DFT results

* cubic MnRhNiSn [F$\bar{4}$3m], at 15 GPa: CHGNet 0.3.0 (machine-learned potential) volume per atom 13.7 Å3/atom
* Sc2SeTe2 [R3m]: PET-OMAD-S+D3(BJ) (machine-learned potential) volume per atom 25.2 Å3/atom
* Ti2CN [R-3m], at 10 GPa: GGA-PBEsol volume per atom 9.3 Å3/atom
* tetragonal BaSrHfTiO$_{6}$ [P4/nmm]: GGA-PBEsol volume per atom 13.2 Å3/atom
* rhombohedral BaPbS$_{2}$ [R$\bar{3}$m]: SevenNet-0 (machine-learned potential) volume per atom 30.3 Å3/atom
* monoclinic YNbO$_{4}$: SevenNet-0 (machine-learned potential) volume per atom 12.8 Å3/atom; vs measured: volume = 12.22 Å³/atom (diffraction)
* HfZrW2Re2 [Imm2]: GGA-PBE volume per atom 18.1 Å3/atom
* tetragonal SrCaTi$_{2}$O$_{6}$ [I$\bar{4}$2m], -4.5% biaxial strain in the (001) plane: rigid-ion Morse (force field) volume per atom 11.2 Å3/atom
* hexagonal TiZrN$_{2}$ [P$\bar{6}$m2]: PW91 volume per atom 11.0 Å3/atom
* trigonal In$_{4}$Se$_{3}$S [P3m1], -1.5% biaxial strain in the (0001) plane: PET-MAD-S 1.6+D3(BJ) (machine-learned potential) volume per atom 28.0 Å3/atom
* tetragonal LaNiSi [I4$_{1}$md], -1.5% biaxial strain in the (001) plane: WC volume per atom 19.4 Å3/atom
* tetragonal Cr$_{2}$AuPb$_{2}$ [I4$_{1}$/amd]: GGA-PBE volume per atom 23.2 Å3/atom